DFT results

Mg2Si (Pnma), +0.8% uniaxial strain along [001]; DFT (PBEsol); cell volume per atom: 19.5 Å³ per atom [lab value: unstrained Mg2Si (Fm-3m): volume = 21.22 Å³/atom (diffraction)]
LaZn3Al (I4mm), +0.8% uniaxial strain along [110]; DFT (r2SCAN); cell volume per atom: 19.8 Å³ per atom